rVV10 predicts that 2H-zinc sulfide has a cell volume per atom of 20 Å³/atom. In experiments on it, the volume is 19.81 Å³/atom (diffraction).
revTPSS predicts that Au in Fm-3m has a cell volume per atom of 17 Å³/atom. Experimentally, it has a volume of 16.88 Å³/atom (293 K, diffraction).
revTPSS predicts that α-cerium dicarbide has a cell volume per atom of 15 Å³/atom. Measurements on it find a volume of 16.21 Å³/atom (diffraction).
r2SCAN meta-GGA predicts that NaInTe₂ in I4/mcm has a cell volume per atom of 32 Å³/atom. Experimentally, it has a volume of 31.53 Å³/atom (diffraction).